DFT results

hexagonal MnCoGe, point defect Au(Co), 1 in 12 / GAM (remark: doubtful: it includes the strain energy of another functional's geometry) / ΔE_sub: 1.60 eV
tetragonal ZrOTe [P4/nmm, tetragonal], isolated sheet, 1 layer / LDA / calculated electronic band gap: 0.66 eV
triclinic Tl3TiOF5 [P1, triclinic] / DD-RSH-CAM / calculated max. energy gap near EF: 6.149 eV / calculated ε(lowest unoccupied) − ε(highest occupied): 6.149 eV
hexagonal LaPdGa [P-6m2, hexagonal], point defect V(La)^{0}, 36-atom cell / PBEsol / electronic density of states near the Fermi level (within about 0.4 eV): 0.763 states/eV per atom
orthorhombic Ti5NbRu6 [Immm, orthorhombic], point defect N(i)^{0}, 24-atom cell / PBEsol / electronic density of states near the Fermi level (within about 0.4 eV): 0.452 states/eV per atom
AlSb [P42/mnm], (110) surface, 13.3 Å film / LDA / ionization potential (IP): 5.10 eV [experiment: AlSb (F-43m): ionisation energy 5.22 eV ((110) face)]
tetragonal silver indium sulfide, point defect Lu(Ag), 25% Lu / WC / maximum atom-resolved spin moment: 0.002 μ_B
monoclinic In2Ga2AlN5 [C2, monoclinic], (100) facet, 7.4 Å film / r2SCAN / mean nearest-neighbor separation: 1.912 angstrom / film thickness (nucleus to nucleus): 7.117 angstrom / closest atom–atom distance: 1.833 angstrom